DFT results

| crystal | symmetry | case | theory | formation energy [eV/atom] | experiment |
|---|---|---|---|---|---|
| Ni3Zr4S8 | P3m1 | - | r2SCAN meta-GGA | -1.47 | - |
| Pb₂PuO₄ | P4/nmm | - | r²SCAN+rVV10 | -2.26 | - |
| CaGe2Cl4 | P-3m1 | - | HSEsol | -1.45 | - |
| magnesite (magnesium carbonate) | R3̄c | - | r2SCAN meta-GGA | -2.21 | formation enthalpy = -1096.2 kJ/mol (magnesite, 298 K) |
| TaF5 | I4/mmm | - | r²SCAN+rVV10 | -3.38 | TaF5 (C2/m): formation enthalpy = -3.288 eV per atom (at 298 K) |
| aluminum orthoborate | C2/c | - | HSE06 hybrid DFT | -2.79 | - |
| BeAl₂SiP₄ | Pc | - | r2SCAN meta-GGA | -0.57 | - |
| Na₂AgI₄ | C2/m | - | r2SCAN meta-GGA | -0.91 | - |
| bismuth oxide | Pmc2₁ | without spin polarization | r2SCAN meta-GGA | -1.21 | Bi2O3 (P21/c): formation enthalpy = -577 kJ/mol (298 K) |
| Sr₂Cr₃As₂O₂ | I4/mmm | - | r2SCAN meta-GGA | -1.56 | - |
| RhTe₆I₃ | R3̄c | - | r²SCAN+rVV10 | -0.24 | - |
| Sr₃Fe₄O₇ | Cmmm | - | r²SCAN+U | -2.17 | - |
| Hg2CoTaO6 | R-3 | - | r2SCAN meta-GGA | -1.47 | - |
| molybdenum mononitride | P6̄m2 | - | r2SCAN meta-GGA | -0.49 | MoN (phase not stated): formation enthalpy = -70 kJ/mol |
| ordered Sn₀.₂Ge₀.₈Te | R3m | - | r²SCAN+rVV10 | -0.08 | - |
| AgSn | P6₃/mmc | - | r2SCAN meta-GGA | 0.10 | - |
| Li₂Fe₃Te₂O₁₂ | P1 | - | r²SCAN+U | -1.52 | - |
| BiNi₂BP₂O₁₀ | P2₁/m | - | r²SCAN+U | -2.13 | - |
| NbTeCl | Pnma | - | HSEsol | -1.02 | - |
| Mn₃Zn₂ | Cmcm | - | r2SCAN meta-GGA | -0.08 | - |
| RbCrZrF₇ | Cmcm | - | r²SCAN+U | -3.49 | - |
| KNa₂Bi | Fm3̄m | - | HSEsol | -0.47 | - |
| Rb2NiO3 | C2/m | - | r²SCAN+U | -1.17 | - |
| ScTeCl | P6₃mc | - | DFT (PBE) | -1.57 | - |
| Gd₃AgO₅ | R3m | - | r²SCAN+rVV10 | -3.10 | - |
| NbWO₃Br₅ | P1 | - | vdW-DF3-opt2 | -1.41 | - |
| Ba₂MgF₆ | P3̄m1 | - | r2SCAN meta-GGA | -4.07 | - |
| LuCuSe₂ | I4̄2d | - | r2SCAN meta-GGA | -1.16 | - |
| Y₂FeSnO₇ | Imma | - | r²SCAN+U | -2.74 | - |
| NaAs | P2₁2₁2₁ | - | HSEsol | -0.44 | formation enthalpy = -96.2 kJ/mol (single crystal, 298.15 K) |
| Sn₅Sb₂Te₈ | I4/mmm | - | r²SCAN+rVV10 | -0.20 | - |
| Li₂MgIn | Fm3̄m | - | r2SCAN meta-GGA | -0.27 | - |